Simulation summary

DFT (PBEsol) predicts that tetragonal ordered Ba0.5Sr0.5CaSi0.75Ge0.25 (I4mm) has a bulk modulus of 33 GPa.
r²SCAN+rVV10+SOC predicts that B-Ta2O5 (at 3 GPa) has a volume of 12 Å³ per atom. Experiment gives Ta2O5 (Pmmm) at ambient pressure a volume of 12.73 Å³/atom (diffraction).
DFT-LDA predicts that trigonal Cu2 F6 Sr1 (P-31m) has a net magnetic moment of 0.2 μB per atom.
vdW-DF3-opt2 predicts that rhombohedral As1 Ca2 P1 S6 (R3) (-1% biaxial strain in the (0001) plane) has a volume of 24 Å³ per atom.
hybrid DFT (HSE06) gives cubic Ag1 Ca1 Cd1 Y1 (F-43m) a computed band gap of 0.0 eV.
DFT (PBEsol) gives tetragonal ordered Ta0.5Nb0.5Ru2Ir (I4/mmm) a bulk modulus of 319 GPa.
hybrid DFT (HSE06) predicts that orthorhombic Pd5 Ta1 (Cmmm) (+1.6% biaxial strain in the (010) plane) (remark: without LO-TO splitting) has a highest zone-center phonon frequency of 212 cm⁻¹.
DFT (PBEsol) gives MgGeBi2 (I-42d) (remark: without LO-TO splitting) a highest zone-center phonon frequency of 228 cm⁻¹.
DFT-LDA predicts that rhombohedral La2 O6 Pb1 Sn1 (R3) has a formation energy of -2.6 eV per atom.
hybrid DFT (HSE06) gives hexagonal Cs1 Ir1 S2 (P6_3/mmc) a formation energy of -0.8 eV per atom.
DFT (PBEsol) gives Sr2GaTaO6 (C2/m) (on the lattice of Sr2InTaO6) a mean distance to the nearest neighbour of 2.151 Å and a mean distance from the Ga site to its 6 nearest neighbours of 2.059 Å.
DFT (r2SCAN) gives tetragonal ordered Rb0.5K0.5LiSe (P4mm) (+1.5% biaxial strain in the (110) plane) a static dielectric constant of 8.